rhombohedral Zr$_4$OCl$_4$ (R-3m) by HSE06 → calculated band-gap energy 0.00 eV
NbNiPt (Imm2) by r2SCAN → calculated band-gap energy 0.00 eV
cubic Cs$_2$NaBiCl$_6$ (Fm-3m) by r2SCAN → calculated band-gap energy 4.19 eV; vs experimental value: optical gap 3.1 eV (powder, diffuse reflectance)
tetragonal KF$_2$ (I4/mmm) by PBE0 → calculated band-gap energy 5.05 eV